1. Sr4In2C in I41/amd: DFT-r2SCAN mean atomic volume 32 Å^3/atom
2. tongbaite (Cr₃C₂), pressure: 3 GPa: DFT-PBEsol mean atomic volume 8 Å^3/atom [measured: Cr3C2 (Pnma) at ambient pressure: volume = 8.98 Å³/atom (diffraction)]
3. YSc₂In₂N₅ in No. 160: DFT-r2SCAN mean atomic volume 13 Å^3/atom
4. Ti₂MnRh₂AuGa₂ in No. 115: AM05 mean atomic volume 14 Å^3/atom
5. BaZnSi in No. 194: DFT-r2SCAN mean atomic volume 27 Å^3/atom [measured: volume = 26.90 Å³/atom (diffraction)]
6. HfNbSe₂Te₂ in No. 156: rVV10 mean atomic volume 27 Å^3/atom
7. Ru₄Ag₂CuNi₅ in No. 8, Cm-ordered, unlike-pair fraction 44%: DFT-r2SCAN mean atomic volume 13 Å^3/atom
8. AgCd₂AlSe₄ in No. 121: DFT-PBEsol mean atomic volume 26 Å^3/atom
9. Fe₃Pt₈ in No. 12: SevenNet-l3i5 (machine-learned potential) mean atomic volume 15 Å^3/atom
10. Nb₂Cr₃Mo in No. 166: DFT-r2SCAN mean atomic volume 15 Å^3/atom
11. CuCoS2 in P63/mmc: MACE-MPA-0 (machine-learned potential) mean atomic volume 16 Å^3/atom
12. Er₃Co₂Zn in No. 123: DFT-PBEsol mean atomic volume 18 Å^3/atom
13. CoPtNi₃Al₅ in No. 107: DFT-r2SCAN mean atomic volume 12 Å^3/atom
14. Zr₂AlO in No. 194: r2SCAN+rVV10 mean atomic volume 16 Å^3/atom
15. K2HfHF5 in Amm2, at 4 GPa: DFT-PBEsol mean atomic volume 12 Å^3/atom
16. BaSrZrTaO₆ in No. 119: DFT-r2SCAN mean atomic volume 14 Å^3/atom
17. MgZr₃C in No. 221: PET-MAD-S 1.6 (machine-learned potential) mean atomic volume 19 Å^3/atom
18. MoCo in No. 221: SevenNet-0 (machine-learned potential) (remark: not the ground state) mean atomic volume 13 Å^3/atom
19. hcp Al: EAM (force field) mean atomic volume 17 Å^3/atom [measured: Al (Fm-3m): volume = 16.60 Å³/atom (diffraction)]
20. cubic Pt₃Al: optB88-vdW mean atomic volume 15 Å^3/atom
21. Mg4Pt2Ag in R-3m: DFT-r2SCAN mean atomic volume 18 Å^3/atom
22. MgSc2Ru in P4/mmm: DFT-PBEsol mean atomic volume 20 Å^3/atom
23. C40 VSi2 in P6222: DFT-r2SCAN mean atomic volume 13 Å^3/atom [measured: volume = 12.82 Å³/atom (diffraction)]
24. LiMgPtPb in No. 216: AM05 mean atomic volume 18 Å^3/atom